{"formula": "Al₃Au₃Os₂", "sg": "P4/mmm", "xc": "PBEsol", "bulk resistivity at room temperature [μΩ·cm]": 13.9}
{"formula": "BeC2N3Te", "sg": "C2/m", "xc": "r2SCAN+rVV10", "magnetization M [μB per atom]": 0.00}
{"formula": "TiAl3-type Ga₃Hf", "xc": "PBEsol", "ω_log [meV]": 14.6, "electron–phonon coupling constant times mean square phonon energy [meV²]": 77}
{"formula": "CuAc₂RbTeSe₃", "sg": "Cmcm", "xc": "r2SCAN", "mass per unit volume [g/cm³]": 5.93, "formation energy ΔE_cp relative to the most competing phases [meV per atom]": 44, "cohesive energy per atom [eV/atom]": 4.42}
{"formula": "NOF", "sg": "P2₁2₁2₁", "xc": "HSE06", "theoretical smallest valence-to-conduction band separation at the same k-point [eV]": 5.23}
{"formula": "ZnSiP₂", "sg": "Pna2₁", "xc": "r2SCAN", "V/N [Å³ per atom]": 18.9}
{"formula": "Rb3Au3Sb2", "sg": "R-3m", "xc": "r2SCAN+rVV10", "theoretical smallest valence-to-conduction band separation at the same k-point [eV]": 1.45}
{"formula": "Li₄TeO₅", "sg": "P-1", "xc": "r2SCAN", "V/N [Å³ per atom]": 9.1, "observed": "volume = 9.12 Å³/atom (diffraction)"}